DFT results

ordered Cd0.5Zn0.5Se (11-20) (space group P3m1), 4.1-Å-thick slab | HSE06@PBE | calculated Eg (direct): 3.304 eV; vs measured: bulk Cd0.5Zn0.5Se (alloy, F-43m): band gap 2.1 eV (experimental value quoted from Adachi's 2009 compilation)
Ni2InSn (110) (space group Fm-3m), 6.7-Å-thick slab | vdW-DF-C09 | γ_surf: 1.12 J/m²
bcc Ta (110), 7.0-Å-thick slab | DFT-PBE | DOS within ~0.2 eV of EF: 1.365 states/eV per atom
ordered Ga0.5Al0.5As (100) (space group C2), 8.1-Å-thick slab | DFT-PBE | VBM depth below vacuum: 5.18 eV
CdHgZnS3 (space group P3m1) | PET-MAD-S 1.6 (machine-learned potential) (remark: without LO-TO splitting) | maximum zone-center phonon frequency (no LO-TO splitting): 323 cm-1
ordered Ba0.5Sr0.5Rh2Ge2 (space group C2/m), neutral Rh interstitial (Rh_i), pure-element reservoirs, 30-atom supercell | DFT-PBEsol (remark: doubtful) | defect formation enthalpy ΔHf: 1.16 eV
In3NAs2 (100) (space group I-4m2), 4.1-Å-thick slab | DFT-PBEsol | calculated energy band gap: 0.22 eV
NbMoS2Se2 (space group P-6m2), neutral Nb on the Mo site (NbMo), 24-atom simulation cell | r2SCAN+D3(BJ) (remark: doubtful) | DOS within ~0.4 eV of EF: 0.488 states/eV per atom
ordered InSe0.5S0.5 (space group P6_3mc) | PBEsol+D3(BJ) | calculated Eg (direct): 0.470 eV
CuInS2 (11-20) (space group P6_3/mmc), 3.9-Å-thick slab | DFT-PBE | γ_surf: 0.09 J/m²
zinc-blende InAs | optB88-vdW | bulk modulus: 48 GPa; vs measured: bulk modulus 58 GPa
Cu2Al3 (10-10) (space group P-3m1), 14.4-Å-thick slab | DFT-PBEsol | work function: 4.56 eV
ordered In0.5Ga0.5Sb0.5As0.5 (space group P3m1), neutral In vacancy (VIn), pure-element reservoirs, 36-atom supercell | PW91 (remark: doubtful: it includes the strain energy of another functional's geometry) | defect formation enthalpy ΔHf: 2.77 eV
alpha-quartz BeF2 (0001) (space group P3_121), 5.2-Å-thick slab | DFT-r2SCAN | VBM depth below vacuum: 10.07 eV
BiInSe3 (space group R3m), free-standing 2D crystal, 2-layer | HSE06@PBE | calculated energy band gap: 1.17 eV; vs measured: BiInSe3 (alloy, R-3m): band gap 0.85 eV (film, optical)
ThPt2 (space group Fd-3m), La substitutional on Th (LaTh), 1-in-8 replacement | DFT-r2SCAN | lattice parameter a: 7.801 Å | mean dopant-site bond length (CN = 16): 3.274 Å | volumetric strain based on volume per atom: 0.028 %